CdHF (space group F-43m, no. 216) was studied in DFT (PBEsol), where its computed smallest direct gap equals 2.128 eV.
Within DFT (PBE), 3R-ScCuO2 (sheared by +2.25% between the [11-20] and [1-100] axes) is found to have a computed smallest direct gap of 2.212 eV. Measurements on unstrained ScCuO2 (3-layer polytype, R-3m) find an optical gap of 3.88 eV (powder, UV-vis absorption spectra).
ordered Sn0.5Ge0.5O2 (space group I-4, no. 82) (at the lattice parameters of SnSiO4) was studied in DFT (PBE), where its computed smallest direct gap equals 2.909 eV.
Within GW (G₀W₀@PBE), rhombohedral BaTiO3 (space group R3m) (+1.6% biaxial strain in the (10-10) plane) is found to have a computed smallest direct gap of 4.934 eV. Measurements on unstrained BaTiO3 (tetragonal, P4mm) find a smallest direct gap of 3.13 eV (single crystal, 298 K, from k^2 extrapolation, optical absorption edge).
Within PBE0, SrSc2SnO6 (space group R32) is found to have a computed smallest direct gap of 3.656 eV.
Within PBE0@PBE, Li2InAlS4 (space group I-4, no. 82) (at the lattice parameters of Li2InAlSe4) is found to have a computed smallest direct gap of 4.306 eV.
wurtzite ZnO (at the lattice parameters of MgO) was studied in GW (G₀W₀@PBE), where its computed smallest direct gap equals 2.107 eV. In the lab, unstrained ZnO (P63mc) shows a band gap of 3.4 eV (0 K).
YInSi2O7 (space group C2) was studied in MS2, where its computed smallest direct gap equals 4.089 eV.
BAl2As2Sb (space group Imm2, no. 44) was studied in DFT (PBEsol), where its computed smallest direct gap equals 1.323 eV.
Within DFT (PBE), a 2D slab of As2SeS2 (isotropic in-plane strain of +1%) is found to have a computed smallest direct gap of 2.233 eV.
paraelectric LiNbO3 (uniaxial strain ε = +3% along [1-100]) was studied in DFT (PBE), where its computed smallest direct gap equals 2.611 eV. When unstrained LiNbO3 (R3c) is measured, the smallest direct gap is 3.9 eV (single crystal, 298 K, direct transition).
MgO (space group Fm-3m, no. 225) was studied in DFT (PBEsol), where its computed smallest direct gap equals 4.611 eV. In experiments on it, the band gap is 7.8 eV (rock-salt, approximate).
Within PBE0@PBE, Pb2SnI6 (space group P3m1) (+4.5% biaxial strain in the (0001) plane) is found to have a computed smallest direct gap of 3.311 eV.
Within PBE0, PdP2 (space group C2/c) is found to have a computed smallest direct gap of 1.956 eV.
Sn4S2TeSe (space group Pm) (+2.4% biaxial strain in the (001) plane) was studied in LDA (VWN), where its computed smallest direct gap equals 0.748 eV.
Within GFN1-xTB (tight binding), ordered W0.75Mo0.25S2 (space group P-6m2, no. 187) (uniaxial strain ε = +1% along [1-100]) is found to have a computed smallest direct gap of 1.026 eV. In the lab, W0.75Mo0.25S2 (alloy, P63/mmc) shows a band gap of 2.27 eV (1 layer, 300 K, scanning tunnelling spectroscopy).
Within PBE0@PBE, Rb3Sb2Cl9 (space group P321, no. 150) is found to have a computed smallest direct gap of 3.784 eV.
ordered Hf0.5Zr0.5S2 (space group I41/a, no. 88) was studied in DFT (PBEsol), where its computed smallest direct gap equals 1.166 eV.
Within GW (G₀W₀@PBE), Hf2PtNiGe2 (space group P-4m2, no. 115) (-1% isotropic strain within the (001) plane) is found to have a computed smallest direct gap of 0.986 eV.
Within PBEsol+D3, zinc-blende ZnSe (space group F-43m, no. 216) (+2% isotropic strain within the (111) plane) is found to have a computed smallest direct gap of 0.847 eV. When unstrained ZnSe (sphalerite, F-43m) is measured, the band gap is 2.58 eV (at Γ).
SiO2 (space group I4/mmm) was studied in HSE06@PBE, where its computed smallest direct gap equals 7.153 eV. When SiO2 (P42/mnm) is measured, the optical gap is 8.75 eV (single crystal, 290 K, optical absorption threshold).
Within HSE06 hybrid DFT, LaBO3 (space group Pnma, no. 62) (P = 6 GPa) is found to have a computed smallest direct gap of 6.971 eV.
Ca2ZrPbO6 (space group P4/mmm) was studied in HSE06@PBE, where its computed smallest direct gap equals 4.269 eV.
Within RPBE, LiH (space group Fm-3m, no. 225) is found to have a computed smallest direct gap of 2.695 eV.